Computed values

When Yb2CdS4 (space group Fd-3m) is calculated with r2SCAN0, the calculated band gap is 3.10 eV. Measurements on it find a band gap of 2.4 eV (powder, 300 K, optical).